1. hcp lithium: MACE-MPA-0 (machine-learned potential) VRH shear modulus G 5.71 GPa, E_VRH 15.20 GPa, structural energy difference ΔE relative to the bcc phase 1.40 meV atom⁻¹, Voigt-Reuss-Hill Poisson ratio ν_VRH 0.332, longitudinal wave speed c_L in a polycrystal 6.265 km s⁻¹, v_t (polycrystal) 3.144 km s⁻¹; vs experimental value: Li (Im-3m): shear modulus = 4.24 GPa, Young's modulus = 7.82 GPa (acoustic pulse-echo); Li (bcc, Im-3m): Poisson's ratio = 0.359; Li (phase not stated): longitudinal speed of sound = 6030 m/s (83 K); Li (β (bcc, A2), Im-3m): transverse speed of sound = 2820 m/s
2. Cr2TaMoC4 (space group P2/m, monoclinic): MACE-MPA-0 (machine-learned potential) E_f -0.04 eV/atom
3. WTiS2Se2 (space group P-6m2, hexagonal), under biaxial strain of -2.4% in the (0001) plane: r2SCAN+D3(BJ) (remark: doubtful: the average over energy may be far from the value at the Fermi level itself, and can even change the other way) density of states within about 0.2 eV of the Fermi energy 0.329 states/eV per atom
4. Ti2NbCo6Ni3 (space group R3m), +1% biaxial strain in the (11-20) plane: DFT (r2SCAN) lattice constant a 5.104 angstrom, cell length c 18.62 angstrom, density ρ 8.592 g/cm^3, average distance from each atom to its closest neighbor 2.446 angstrom, minimum first-shell distance around Ti 2.491 angstrom, longest center-to-vertex distance in the Ti coordination polyhedron 2.627 angstrom
5. YScTe (space group P4/nmm, tetragonal): HSE03 calculated electronic band gap 0.00 eV
6. MnCoAl (space group I4mm): DFT (PBEsol) (remark: without LO-TO splitting) top zone-centre optical mode 356 cm-1
7. YScN2 (space group C2, monoclinic), under biaxial strain of -1% in the (010) plane: DFT (r2SCAN) lattice constant a 5.721 angstrom, b-axis length 10.05 angstrom, cell length c 5.717 angstrom, density ρ 5.209 g/cm^3, average distance from each atom to its closest neighbor 2.286 angstrom, minimum first-shell distance around Y 2.333 angstrom
8. Nb8Au (space group I4/mmm, tetragonal), +2% (001) biaxial strain, out-of-plane dimension fixed: r2SCAN+SOC density of states within about 0.2 eV of the Fermi energy 0.892 states/eV per atom